Computed values

Compound; Space group; Case; Theory; Cell volume per atom [Å^3/atom]; measured
rhombohedral MgGePAs; No. 160; -; N12; 23; -
rhombohedral AgBr3; No. 166; -; PET-MAD-S 1.6 (machine-learned potential); 32; -
tetragonal SnCuPdPt; No. 119; -; HSEsol; 15; -
hexagonal Mg3BN3; No. 176; P = 12 GPa; PBEsol; 9; Mg3BN3 (P63/mmc) at ambient pressure: volume 12.46 Å³/atom (diffraction)